Calculations on a (10-10) film of CdSe (about 11 Å thick, with S for the outermost Se) with HSE06 yield an ionization potential (IP) of 6.41 eV.

With PET-OMat-S (machine-learned potential), we obtain for FeB₄ (space group No. 58) a volume per atom of 7.2 Å3/atom. Experimentally, it has a volume of 7.28 Å³/atom (diffraction).

With PET-OMat-S (machine-learned potential), we obtain for neutral antisite Sn on the Si sublattice (Sn_Si) (site 3 of 4) in SnSi₄C₃Ge₂ (space group No. 156) (30-atom cell, from the pure elements) a ΔEf of 0.03 eV.

With PBEsol, we obtain for the (100) surface of In₂GaP₃ (space group No. 44) (6.1 Å film) an average distance from each atom to its closest neighbor of 2.411 Å, a z_max − z_min of the slab's atomic positions of 4.552 Å and a smallest interatomic separation of 2.314 Å.

Calculations on ZrWTe₈ (space group No. 89) with PET-OMat-S (machine-learned potential) yield a volume per atom of 30.3 Å3/atom.

With PBE, we obtain for η-AuSn4 (space group Ccce) a lattice constant a of 6.670 Å, a b of 11.96 Å, a c-axis length of 6.555 Å, a ρ_calc of 8.534 g cm⁻³, an average distance from each atom to its closest neighbor of 2.906 Å and a smallest interatomic separation of 2.906 Å. Experiment gives it a = 6.547, b = 11.757, c = 6.496 Å (X-ray diffraction, on the paper's own axes). Experiment gives AuSn4 (Aea2) a density of 8.931 g/cm³ (297.8 K, specific gravity of alloy at this composition).

Calculations on MgCdZn₂O₄ (space group No. 6) with SevenNet-0 (machine-learned potential) yield a formation energy of -1.64 eV/atom.

With TPSS, we obtain for the (111) surface of diamond cubic Si (space group Fd-3m) (9.5 Å film, hydrogen-capped) an electron affinity (EA) of 3.67 eV.

With revPBE, we obtain for a (111) thin film of SrF₂ (about 10 Å thick, with H for the outermost F) a calculated smallest valence-to-conduction band gap at the same k-point of 5.002 eV.

With PW91, we obtain for the (11-20) surface of RuIr (space group No. 187) (9.5 Å film) an E_vac − EF of 4.54 eV.

Calculations on Ti substituting for Cr in Cr (space group Im-3m) (12.5% Ti) with PBEsol yield a near-Fermi-level density of states (DOS, window half-width ≈ 0.4 eV) of 0.668 states/eV per atom.

Calculations on Ti₃NiSi₄ (space group No. 6) with MS2 (remark: doubtful: it includes the strain energy of another functional's geometry) yield a formation energy of -0.44 eV/atom.

With PET-MAD-S 1.6 (machine-learned potential), we obtain for NaLi2Sc3N3Cl3 (space group Cm) a volume per atom of 14.8 Å3/atom.

With LDA, we obtain for a neutral Se vacancy (site 3 of 4) in WMo3Se8 (space group P-6m2) (36-atom cell, from the pure elements) (remark: doubtful: it includes the strain energy of another functional's geometry) a ΔEf of 3.11 eV.

Calculations on HfNb₈N₉ (space group No. 5) (middle pair) with r2SCAN yield a minimum distance between the two hafnium atoms of 4.106 Å.

Calculations on a two-dimensional crystal of Bi₃Sb₂AsSe₃Te₆ with LDA (remark: doubtful) yield an electron affinity (EA) of 4.88 eV.

With HSE06, we obtain for a two-dimensional crystal of HfZrS₃Te (remark: doubtful) an electron affinity (EA) of 4.86 eV.

Calculations on post-perovskite CaIrO₃ with PBEsol yield a net magnetic moment μ of 0.13 μB/atom. In the lab, CaIrO3 (Cmcm) shows a saturation moment per atom of 0.008 μB (polycrystal, 5 K, SQUID magnetometry).

With r2SCAN, we obtain for a neutral Hf vacancy in HfZrTi2N2 (space group Cmmm) (24-atom cell) a near-Fermi-level density of states (DOS, window half-width ≈ 0.4 eV) of 0.552 states/eV per atom.

Calculations on the neutral B interstitial (Bᵢ) in ThCr2Si2-type BaPd₂As₂ (space group No. 139) (25-atom cell, from the pure elements) with MACE-MPA-0 (machine-learned potential) yield a ΔEf of 1.68 eV.

With HSE06, we obtain for a sheet of CdMnCl4 (space group P2/m) (2 layers) an electron affinity (EA) of 3.46 eV.

Calculations on CrMoO₆ (space group No. 11) with PBE (remark: doubtful: it includes the strain energy of another functional's geometry) yield a formation energy of -1.66 eV/atom.

With PBE+D3(BJ), we obtain for HfZr₂S₄Se₂ (space group No. 8) a ρ_calc of 5.269 g cm⁻³, an average distance from each atom to its closest neighbor of 2.571 Å, a lattice constant a of 13.34 Å, a b of 3.660 Å, a c-axis length of 8.629 Å and a lattice angle β of the conventional cell of 104.4 °.

Calculations on a neutral O interstitial in TaNbCo6 (space group P-6m2) (24-atom cell) with LDA yield a near-Fermi-level density of states (DOS, window half-width ≈ 0.4 eV) of 1.088 states/eV per atom.